Computed values

[DFT-PBEsol] chalcopyrite ZnSnAs2: C33 = 90.9 GPa, C44 = 42.9 GPa, C66 = 43.0 GPa
[revPBE] BaMgF4 in Cmc21: static dielectric constant ε0 = 13.7; vs observed: BaMgF4 (Cmc21): static permittivity = 10 (film)
[r2SCAN with independent particles and HSE06's gap] chalcopyrite ZnSiAs2 in I-42d, r2SCAN-optimized structure (remark: at long wavelengths): index of refraction (n) = 3.22, birefringence magnitude = 0.0208; vs observed: refractive index = 3.1 (experimental value quoted from a compilation)
[rVV10] CsSc(SeO3)2 in Pnma: length of lattice vector a = 17.589 Å, length of lattice vector b = 5.701 Å, cell parameter along the c axis = 6.883 Å; vs observed: a = 17.48, b = 5.604, c = 6.992 Å (298 K, diffraction, on the paper's own axes)